Computed values

formula  space group  system  functional  remark  result  expt.
Hf4CN3  Pm-3m  -  PBEsol  -  room-temperature resistivity 12.2 uOhm cm  -
InTe  Pnnm  -  PET-OMAD-S (machine-learned potential)  -  average volume per atom 29.0 Å³ per atom  InTe (Fm-3m): volume = 29.22 Å³/atom (diffraction)
MgCd₂WO₆  R3  -  GW (G₀W₀@HSE06)  -  computed smallest direct gap 4.514 eV  -
Cu₂AgAl₃O₆  C2/m  -  PBEsol+DMFT  -  largest paramagnetic-state d-shell local moment at long times 0.000 Bohr magnetons; maximum instantaneous local moment of a d shell 0.330 Bohr magnetons  -
MgHgZn2Te4  P3m1  -  AM05  -  enthalpy of formation -0.43 eV per atom  -
InAlN₂  R3̄m  5 GPa  BLYP+D3(BJ)  -  computed smallest direct gap 2.398 eV  Al0.5In0.5N (alloy, wurtzite, P63mc): optical gap = 2.56 eV (film, sputtered on sapphire, degenerate n-type 10^20-10^21 cm-3, Burstein-Moss shifted)
YScC  P2/m  +2.4% uniaxial strain along [010]  PET-OMat-S (machine-learned potential)  without LO-TO splitting  highest phonon wavenumber at q = 0 (without LO–TO splitting) 511 cm⁻¹  -
YNiAs  P6₃/mmc  -  PET-OMat-S (machine-learned potential)  -  enthalpy of formation -1.06 eV per atom  -
Mg₃CdO₄  Pmmm  keeping the Mg₃ZnO₄ lattice  LDA  -  computed smallest direct gap 3.413 eV  -
MoPAs  C2/m  -  LDA  -  lowest optical phonon frequency at Γ (imaginary shown as negative) 155.4 cm⁻¹  -
TaIrCu₄  F4̄3m  -  PBEsol+SOC  -  mean density of states in a window of roughly ±0.2 eV centred on E_F 0.242 states/eV per atom  -
TaWNb₂S₈  P3m1  -  r2SCAN+rVV10  doubtful: it includes the strain energy of another functional's geometry  enthalpy of formation -1.18 eV per atom  -
Hf₂PtS₄Se₂  P3m1  -  r2SCAN+D3(BJ)  -  computed smallest direct gap 1.372 eV  -
CaMgSe₂  R3m  -  LDA  -  enthalpy of formation -1.68 eV per atom  -
ε-Bi2O3  Pccn  -1.5% biaxial strain in the (100) plane  r2SCAN+D3(BJ)  -  computed smallest direct gap 2.607 eV  unstrained Bi2O3 (β, tetragonal, P-421c): band gap = 2.58 eV
NbTi₃Si₄  Pmm2  -  HSEsol  -  mean density of states in a window of roughly ±0.2 eV centred on E_F 0.357 states/eV per atom  -